According to r2SCAN, PtSrSi [P2$_{1}$3] has a heat of formation of -1.1 eV per atom.
At the r2SCAN level, Ba2BiInO6 [C2/m] shows a heat of formation of -2.1 eV per atom.
According to r2SCAN, monoclinic NiP$_{2}$ has a heat of formation of -0.4 eV per atom. As measured, it has a formation enthalpy of -129 kJ/mol (powder, thermochemical tables).
At the r2SCAN level, Nb$_{2}$TaB$_{6}$ [P6/mmm] shows a heat of formation of -0.7 eV per atom.
At the r2SCAN level, GaZn$_{2}$RbS$_{4}$ [C2/c] shows a heat of formation of -1.1 eV per atom.
At the r2SCAN+rVV10 level, Nd3AlBr3 [Pm-3m] shows a heat of formation of -1.4 eV per atom.
At the r2SCANh level, Ir$_{15}$TbLa$_{16}$O$_{48}$ [P$\bar{1}$] shows a heat of formation of -2.4 eV per atom.
At the r2SCAN level, ThPd5Cd2 [I4/mmm] shows a heat of formation of -0.7 eV per atom.
At the r2SCAN level, Pt$_{2}$Co$_{6}$Si [Cmcm] shows a heat of formation of -0.1 eV per atom.
According to r2SCAN+rVV10, OsIrSbTeSeS [Pc] has a heat of formation of -0.4 eV per atom.
At the r2SCAN level, UNTe [P4/nmm] shows a heat of formation of -1.4 eV per atom.
At the r2SCAN level, AcAl3 [P63/mmc] shows a heat of formation of -0.4 eV per atom.